First-principles data

TiZrPb<sub>2</sub>O<sub>6</sub> (R3m)
functional: r²SCAN
calculated density: 7.970 g/cm^3
mean distance to the closest neighbouring atom: 2.061 angstrom
lattice constant a: 5.737 angstrom
unit-cell edge length c: 14.24 angstrom
mean Zr-site bond distance (CN = 6): 2.110 angstrom

TiO<sub>2</sub> (P4<sub>2</sub>/nmc)
functional: GGA-PBEsol
calculated density: 4.573 g/cm^3
mean distance to the closest neighbouring atom: 1.891 angstrom
lattice constant a: 3.366 angstrom
unit-cell edge length c: 5.120 angstrom
mean Ti-site bond distance (CN = 4): 1.891 angstrom
experiment: TiO2 (phase not stated): density = 4.2 g/cm³ (300 K)

HfNbO4 (#4)
functional: GGA-PBEsol
calculated density: 8.747 g/cm^3
mean distance to the closest neighbouring atom: 2.047 angstrom
lattice constant a: 4.938 angstrom
b: 4.986 angstrom
unit-cell edge length c: 5.171 angstrom
lattice parameter β (conventional cell): 90.06 deg

Mg<sub>6</sub>SSe<sub>5</sub> (P3m1)
functional: GGA-PBEsol
calculated density: 3.105 g/cm^3
mean distance to the closest neighbouring atom: 2.535 angstrom
lattice constant a: 4.187 angstrom
unit-cell edge length c: 20.18 angstrom
mean Mg-site bond distance (CN = 4): 2.551 angstrom

SmH3O3 (P63/m)
functional: GGA-PBE
calculated density: 5.041 g/cm^3
mean distance to the closest neighbouring atom: 1.192 angstrom
lattice constant a: 6.449 angstrom
unit-cell edge length c: 3.684 angstrom
mean Sm-site bond distance (CN = 15): 2.640 angstrom
experiment: density = 5210 kg/m³ (hexagonal), a = 6.368, c = 3.683 Å

L12 Pt3Zn (Pm-3m)
functional: GGA-PBE
calculated density: 17.82 g/cm^3
mean distance to the closest neighbouring atom: 2.778 angstrom
lattice constant a: 3.928 angstrom
mean Zn-site bond distance (CN = 12): 2.778 angstrom
experiment: a = 3.893 Å (L1_2, below about 800 C)

cubic TiH<sub>2</sub>
functional: GGA-PBE
calculated density: 3.831 g/cm^3
mean distance to the closest neighbouring atom: 1.915 angstrom
lattice constant a: 4.422 angstrom
mean Ti-site bond distance (CN = 8): 1.915 angstrom
experiment: density = 3.752 g/cm³ (fcc), a = 4.432 Å (diffraction)

β1-ZnPd
functional: GGA-PBE
calculated density: 9.866 g/cm^3
mean distance to the closest neighbouring atom: 2.675 angstrom
lattice constant a: 2.902 angstrom
unit-cell edge length c: 3.433 angstrom
mean Pd-site bond distance (CN = 12): 2.751 angstrom
experiment: a = 2.899, c = 3.346 Å (diffraction)

MoVAs<sub>2</sub> (P-6m2)
functional: GGA-PBE
calculated density: 7.732 g/cm^3
mean distance to the closest neighbouring atom: 2.538 angstrom
lattice constant a: 3.257 angstrom
unit-cell edge length c: 13.87 angstrom
mean As-site bond distance (CN = 6): 2.558 angstrom

TaBaO<sub>3</sub> (Pm-3m)
functional: r²SCAN
calculated density: 8.851 g/cm^3
mean distance to the closest neighbouring atom: 2.218 angstrom
lattice constant a: 4.096 angstrom
mean Ta-site bond distance (CN = 6): 2.048 angstrom

GeSc<sub>4</sub>Te<sub>7</sub> (P-3m1)
functional: rVV10
calculated density: 5.231 g/cm^3
mean distance to the closest neighbouring atom: 2.921 angstrom
lattice constant a: 4.189 angstrom
unit-cell edge length c: 23.93 angstrom
mean Sc-site bond distance (CN = 6): 2.976 angstrom

Ag<sub>4</sub>Rh (I4/m)
functional: GGA-PBEsol
calculated density: 11.13 g/cm^3
mean distance to the closest neighbouring atom: 2.803 angstrom
lattice constant a: 6.294 angstrom
unit-cell edge length c: 4.026 angstrom
mean Rh-site bond distance (CN = 12): 2.820 angstrom